Calculated properties

A sheet of ZrTe2 was studied in DFT-PBEsol, where its length of lattice vector a equals 3.887 angstrom, its mean nearest-neighbour distance equals 2.877 angstrom, its separation of the outermost nuclei along the surface normal equals 3.599 angstrom and its average distance d_avg from Te to the 3 nearest atoms equals 2.877 angstrom.

InGaPAs (space group R3m, no. 160) was studied in DFT-PBE, where its length of lattice vector a equals 4.141 angstrom, its c-axis length equals 20.28 angstrom, its ρ equals 4.804 g cm⁻³, its mean nearest-neighbour distance equals 2.460 angstrom and its shortest interatomic distance d_min equals 2.382 angstrom.

Within DFT-PBE, zinc-blende ZnS (space group F-43m) is found to have a length of lattice vector a of 5.448 angstrom, a ρ of 4.002 g cm⁻³, a mean nearest-neighbour distance of 2.359 angstrom and an average distance d_avg from S to the 4 nearest atoms of 2.359 angstrom. Experimentally, it has a = 5.41 Å (cubic, 300 K) and a density of 4.09 g/cm³ (α, cubic, 293 K).

Within DFT-PBEsol, indium monophosphide is found to have a length of lattice vector a of 5.878 angstrom, a ρ of 4.768 g cm⁻³, a mean nearest-neighbour distance of 2.545 angstrom and an average distance d_avg from P to the 4 nearest atoms of 2.545 angstrom. As measured, it has a = 5.86 Å (zinc blende, powder XRD) and a density of 4.78 g/cm³ (single crystal, 298 K).

Within DFT (r2SCAN), the In_Hg defect in L10 PdHg (1 of 16 replaced) is found to have a length of lattice vector a of 3.053 angstrom, a c-axis length of 3.789 angstrom, a doped-site bond distance d_avg, averaged over the 12 nearest neighbours of 2.908 angstrom and an atomic volume change ΔΩ/Ω_0 of -0.049 %.

The As_S defect (site 4 of 4) in Cd₂Zn₃S₄Se (space group Cm, no. 8) (1 of 12 replaced) was studied in DFT-PBE, where its length of lattice vector a equals 6.947 angstrom, its lattice constant b equals 4.009 angstrom, its c-axis length equals 16.88 angstrom, its doped-site bond distance d_avg, averaged over the 4 nearest neighbours equals 2.438 angstrom and its atomic volume change ΔΩ/Ω_0 equals 0.899 %.

WMoSe₂Te₂ (space group Pmn2₁, no. 31) was studied in r2SCAN+D3(BJ), where its length of lattice vector a equals 3.398 angstrom, its lattice constant b equals 6.120 angstrom, its c-axis length equals 13.45 angstrom, its ρ equals 8.227 g cm⁻³, its mean nearest-neighbour distance equals 2.612 angstrom and its avg. interlayer spacing equals 6.724 angstrom.

Within PBE+D3(BJ), the P_Se defect in NbMoS₂Se₂ (space group P6̄m2, no. 187) (1 of 8 replaced) is found to have a length of lattice vector a of 3.269 angstrom, a c-axis length of 12.35 angstrom, a doped-site bond distance d_avg, averaged over the 3 nearest neighbours of 2.425 angstrom and an atomic volume change ΔΩ/Ω_0 of -0.602 %.

The Bi_Hf defect (next to 3 C and 3 N) in Hf₂ZrCN₂ (space group P3m1, no. 156) (1 of 8 replaced) was studied in DFT (r2SCAN), where its length of lattice vector a equals 3.284 angstrom, its c-axis length equals 8.035 angstrom, its doped-site bond distance d_avg, averaged over the 6 nearest neighbours equals 2.455 angstrom and its atomic volume change ΔΩ/Ω_0 equals 3.328 %.

GeBiTe₂ (space group R3̄m, no. 166) was studied in DFT-PBEsol, where its length of lattice vector a equals 4.139 angstrom, its c-axis length equals 23.03 angstrom, its ρ equals 7.827 g cm⁻³, its mean nearest-neighbour distance equals 3.006 angstrom and its shortest interatomic distance d_min equals 2.944 angstrom.

Within DFT-PBE, the In_Pb defect in lead(II) titanate (space group Pm, no. 6) (1 of 6 replaced) is found to have a length of lattice vector a of 3.834 angstrom, a lattice constant b of 3.834 angstrom, a c-axis length of 4.766 angstrom, a doped-site bond distance d_avg, averaged over the 4 nearest neighbours of 2.307 angstrom and an atomic volume change ΔΩ/Ω_0 of -0.293 %.

The B_Si defect (site 5 of 5) in GeSi₅ (space group P2/m, no. 10) (10% B doping) was studied in DFT-PBEsol, where its length of lattice vector a equals 5.362 angstrom, its lattice constant b equals 3.753 angstrom, its c-axis length equals 11.29 angstrom, its doped-site bond distance d_avg, averaged over the 4 nearest neighbours equals 2.075 angstrom and its atomic volume change ΔΩ/Ω_0 equals -7.426 %.

Within rev-vdW-DF2, WMo3S4Te4 (space group Pm) is found to have a length of lattice vector a of 5.762 angstrom, a lattice constant b of 3.345 angstrom and a c-axis length of 13.57 angstrom.

Within DFT-PBEsol, PtCuAl4 (space group I422) is found to have a length of lattice vector a of 6.096 angstrom and a c-axis length of 4.946 angstrom.

InAl₅N₆ (space group Cm, no. 8) was studied in DFT-PBEsol, where its length of lattice vector a equals 11.67 angstrom, its lattice constant b equals 3.171 angstrom, its c-axis length equals 7.528 angstrom, its ρ equals 4.114 g cm⁻³, its mean nearest-neighbour distance equals 1.906 angstrom and its cell angle beta (conventional cell) equals 104.6 °.

Within PBE+D3(BJ), the P_S defect (site 3 of 7) in Hf₂Sn₃S₇Se₃ (space group P3m1, no. 156) (4.76% P doping) is found to have a length of lattice vector a of 3.685 angstrom, a c-axis length of 29.01 angstrom, a doped-site bond distance d_avg, averaged over the 3 nearest neighbours of 2.568 angstrom and an atomic volume change ΔΩ/Ω_0 of -1.260 %.